{"formula": "LaRh2P2", "sg": "I4/mmm", "xc": "PET-OMat-S (machine-learned potential)", "enthalpy of formation [eV atom⁻¹]": -1.09}
{"formula": "Sr₂NiP", "sg": "Amm2, no. 38", "xc": "DFT-PBEsol", "Hill-averaged Poisson ratio": 0.276, "polycrystalline P-wave velocity [km/s]": 3.997, "shear sound speed (polycrystalline) [km/s]": 2.225, "Debye temperature from elastic wave velocities [K]": 254.2}
{"formula": "La₃GaO", "sg": "Pm3̄m, no. 221", "xc": "DFT-HSE06", "remark": "without LO-TO splitting", "highest-frequency Γ mode without LO–TO splitting [cm⁻¹]": 372}
{"formula": "AuPd₃", "sg": "I4/mmm, no. 139", "case": "same cell size and shape as AuCu₃", "xc": "DFT-r2SCAN", "near-Fermi-level density of states (DOS, window half-width ≈ 0.2 eV) [states/eV per atom]": 1.205, "mean Fermi speed [10⁵ m/s]": 3.156, "ħω_p (directional average) [eV]": 6.322, "free-carrier plasma energy in the ab plane [eV]": 6.567, "bare c-axis plasma frequency ωp,c [eV]": 5.800, "product of resistivity and electron mean free path, averaged over directions [10⁻¹⁶ Ω m²]": 6.699}
{"formula": "PtAu₂In", "sg": "P4/mmm, no. 123", "xc": "DFT-PBEsol", "cell volume per atom [Å^3/atom]": 17.1}
{"formula": "CaBi₂SnO₆", "sg": "R3, no. 146", "xc": "DFT-r2SCAN", "min. optical phonon freq. at Γ (imag. as negative) [cm⁻¹]": 73.61, "relative permittivity εr (electronic contribution, averaged over directions)": 5.033, "n_avg (long-wavelength limit, mean over directions)": 2.243, "linear birefringence (e-ray index minus o-ray index)": -0.060}
{"formula": "SbAsO4", "sg": "I41md", "xc": "DFT-HSE06", "enthalpy of formation [eV atom⁻¹]": -1.09}
{"formula": "rhombohedral barium bismuth oxide", "sg": "R3̄, no. 148", "case": "under uniaxial strain of -1.6% in the [0001] direction", "xc": "r2SCAN+D3(BJ)", "energy difference ΔE with respect to the unstrained lattice [meV/atom]": 1.768, "uniaxial normal stress (compression negative) [GPa]": -2.174}
{"formula": "TiNbAl", "sg": "Imm2, no. 44", "xc": "HISS", "computed energy gap [eV]": 0.00}
{"formula": "InSbNAs", "sg": "R3m, no. 160", "case": "same cell size and shape as InGaNAs", "xc": "DFT-PBEsol", "near-Fermi-level density of states (DOS, window half-width ≈ 0.2 eV) [states/eV per atom]": 0.349}
{"formula": "LiZrIrSn", "sg": "F4̄3m, no. 216", "xc": "DFT-r2SCAN", "a [angstrom]": 6.457, "crystallographic density Dx [g/cm3]": 10.09, "avg. NN distance rNN [angstrom]": 2.796}
{"formula": "Hf₃TiO₈", "sg": "P4̄3m, no. 215", "xc": "DFT-HSE06", "computed direct gap Eg,dir [eV]": 5.256}
{"formula": "SnZnS₂", "sg": "R3m, no. 160", "case": "(0001) biaxial strain, ε = -0.75%", "xc": "r2SCAN+rVV10", "a [angstrom]": 3.777, "c [angstrom]": 23.35, "crystallographic density Dx [g/cm3]": 4.285, "avg. NN distance rNN [angstrom]": 2.411, "minimum first-shell distance around S [angstrom]": 2.235, "distance from sulfur to the furthest atom in its first coordination sphere [angstrom]": 2.588}
{"formula": "SnSi₇", "sg": "R3, no. 146", "case": "(0001) biaxial strain, ε = +3%", "xc": "optPBE-vdW", "cell volume per atom [Å^3/atom]": 21.1}
{"formula": "W2MoS3Se3", "sg": "Cm", "xc": "DFT (LDA)", "computed direct gap Eg,dir [eV]": 1.454}
{"formula": "CaVZnF₆", "sg": "P312, no. 149", "case": "(0001) biaxial strain, ε = +3.6%", "xc": "AM05", "magnetic moment per atom [μ_B/atom]": 0.33}
{"formula": "Hf5ZrO6", "sg": "P-6", "case": "+3% shear strain between [1-100] and [0001]", "xc": "SevenNet-0 (machine-learned potential)", "remark": "without LO-TO splitting", "highest-frequency Γ mode without LO–TO splitting [cm⁻¹]": 597}
{"formula": "Hf₅Pt₃", "sg": "P4̄m2, no. 115", "case": "under uniaxial strain of +1% in the [001] direction", "xc": "DFT-PBEsol", "computed energy gap [eV]": 0.00}
{"formula": "SnSi9", "sg": "Imm2", "xc": "DFT-PBEsol", "K0 [GPa]": 86}
{"formula": "Cu₂CdSnSTe₃", "sg": "Cm, no. 8", "xc": "DFT-r2SCAN", "enthalpy of formation [eV atom⁻¹]": -0.32}
{"formula": "MgCuSe₂", "sg": "Cm, no. 8", "xc": "PET-OMat-S (machine-learned potential)", "min. optical phonon freq. at Γ (imag. as negative) [cm⁻¹]": 47.19}
{"formula": "Sr₂NiZnN", "sg": "P4/mmm, no. 123", "xc": "vdW-DF3-opt2", "cell volume per atom [Å^3/atom]": 20.7}
{"formula": "Al₅C₃N", "sg": "P6₃mc, no. 186", "case": "(0001) biaxial strain, ε = -1%", "xc": "DFT (LDA)", "cell volume per atom [Å^3/atom]": 10.9, "lab value": "unstrained Al5C3N (P63mc): volume = 11.22 Å³/atom (diffraction)"}
{"formula": "InGaTe", "sg": "P3m1, no. 156", "case": "under uniaxial strain of -1% in the [0001] direction", "xc": "HISS+SOC", "cell volume per atom [Å^3/atom]": 28.1}